## Pb5SSe4 (Immm), +3.6% uniaxial strain along [001]
GGA-PBE results
V/N: 29.9 Å3/atom

## aluminum phosphate (Pnma)
r²SCAN results
V/N: 9.8 Å3/atom
measured: AlPO4 (P3121): volume = 12.89 Å³/atom (diffraction)

## In3GaN2As2 (P-4m2), +1% biaxial strain in the (100) plane
MACE-MPA-0 (machine-learned potential) results
V/N: 20.7 Å3/atom

## AlZn2Li2Sb (R3m), -1% uniaxial strain along [0001]
PET-OMAD-S (machine-learned potential) results
V/N: 18.1 Å3/atom